Formula; Space group; Case; Method; Remark; Result; observed
ZnMnF4; #115; -; r²SCAN+U; -; formation enthalpy -2.72 eV atom⁻¹; -
ordered Mg0.75Cd0.25; #139; -; r²SCAN; -; "width of the photon-energy interval showing hyperbolic behaviour 0.00 eV; C* value in CIELAB colour space 1; L* 95; CIELAB red–green component 1; CIE 1976 colour parameter b* 0.00; minimum plasma frequency over polarization directions 7.25 eV"; -
trirutile Cr2TeO6; -; -; r²SCAN+U; -; "mass per unit volume 5.79 g/cc; energy above the lowest-energy combination of other phases -124 meV/atom"; -
Zr2Sb; #139; -; r²SCAN; -; "mass per unit volume 7.42 g/cc; energy above the lowest-energy combination of other phases -26 meV/atom; E_coh 5.39 eV atom⁻¹; Fermi-level density of states 0.64 per eV per atom"; -
SrYS2; #227; -; r²SCAN; -; "mass per unit volume 4.20 g/cc; energy above the lowest-energy combination of other phases 31 meV/atom; Fermi-level density of states 0.37 per eV per atom"; -
In2TeBr; #166; -; r²SCAN, from the optical spectrum; -; plasma frequency of the Drude term 3.86 eV; -
NaYS2; #166; -; r²SCAN; without LO-TO splitting; highest optical phonon frequency at Γ 278 cm^-1; highest zone-centre phonon = 279 cm⁻¹ (powder, Raman)
LiCaFeAs2; #14; -; HSE; -; "calculated direct band gap 1.23 eV; mass per unit volume 4.02 g/cc"; -
NaInS2; #166; temperature: 300, mass of: In, mass: 45.0; Boltzmann equation in r²SCAN, with In's mass set to 45; -; "directionally averaged κL at 300 K from the r2SCAN phonon BTE with one element's mass altered 3.73 W/m-K; largest eigenvalue of κ_lat (r2SCAN, phonon BTE, T = 300 K, one element's mass altered) 4.49 W/m-K; lattice thermal conductivity along the least conductive direction at 300 K (BTE, r2SCAN, one element's atomic mass modified) 2.20 W/m-K; ratio of maximum to minimum directional lattice thermal conductivity at 300 K from the Boltzmann transport equation with r2SCAN and an altered atomic mass for one element 2.04; r2SCAN BTE isotope-pure κph at T = 300 K, averaged over directions, with one element assigned a different mass 3.74 W/m-K; mean phonon Γ/ω at 300 K (r2SCAN BTE, atomic mass of one species altered) 2.9 %"; -
SnNb2O6; #146; -; r²SCAN; -; net magnetization 0.00 μB/atom; -
AlB2-type ThSi2; -; -; r²SCAN+rVV10; -; "mass per unit volume 7.87 g/cc; E_coh 5.98 eV atom⁻¹; Fermi-level density of states 0.43 per eV per atom"; density = 7.828 g/cm³ (hexagonal, X-ray)
Ga6S7; P-3m1; -; a fit to the RPA's screening (on r²SCAN's bands); -; screening wave vector 1.23 Å⁻¹; -
CsPd2P2; #139; -; GGA-PBEsol; -; mean atomic volume 23.3 Å³/atom; -
AgAl2AsSe2; I-4m2; -; r²SCAN+rVV10; -; formation enthalpy -0.65 eV atom⁻¹; -
SrPtSe2; P4/mbm; -; r²SCAN; -; net magnetization 0.00 μB/atom; -
cubic KBH4; F-43m; -; PBE0; -; Eg^PBE0 8.18 eV; -